Calculated properties

PtSb2 (Fm-3m)
functional: SevenNet-l3i5 (machine-learned potential)
formation energy per atom: -0.3 eV per atom
measured: PtSb2 (Pa-3): formation enthalpy = -159.6 kJ/mol, or -0.5514 eV/atom (powder, high-temperature direct synthesis calorimetry)

COZr2 (R-3m)
functional: MACE-MPA-0 (machine-learned potential)
G_Hill: 101.3 GPa
E_Hill: 264.0 GPa
elastic stiffness coefficient c11: 357.3 GPa
elastic stiffness coefficient c12: 163.4 GPa
elastic stiffness coefficient c13: 147.0 GPa
elastic stiffness coefficient c33: 384.9 GPa

Br2CdClRb (P2_1/m), -1.5% biaxial strain in the (001) plane
functional: DFT-HSE06
theoretical band-gap energy: 4.2 eV

AsHgI3Zn2 (Pm), +2.4% biaxial strain in the (010) plane, other dimensions held
functional: DFT-HSE06
theoretical minimum direct band gap: 1.599 eV
strain energy: 3.938 meV/atom
mean biaxial stress (tension positive): 0.677 GPa

CCr (Cmcm), on the lattice of CrB
functional: DFT-PBEsol
min. optical phonon freq. at Γ (imag. as negative): -125.7 1/cm

BaPdAg2 (R-3m)
functional: DFT-PBEsol
remark: doubtful
phonon contribution to the basal-plane electrical resistivity at room temperature: 16.97 μΩ-cm
c-axis resistivity due to electron-phonon scattering at room temperature: 74.63 μΩ-cm
electron-phonon coupling parameter: 0.457
300 K electron mean free path: 7.462 nm

O2Pd (P6_3mc)
functional: rev-vdW-DF2
elastic stiffness coefficient c33: 45.77 GPa
elastic stiffness coefficient c44: 15.13 GPa
ν_VRH: 0.260

IrRh7 (Fm-3m)
functional: MS0
remark: doubtful: it includes the strain energy of another functional's geometry
formation energy per atom: 0.0 eV per atom